Computed values

- FeB-type LaSi (space group Pnma): DFT (r2SCAN) mean atomic volume 25.9 A^3/atom; vs lab value: volume 25.16 Å³/atom (diffraction)
- SnGe2Se6 (space group C2/c): DFT-PBEsol mean atomic volume 27.6 A^3/atom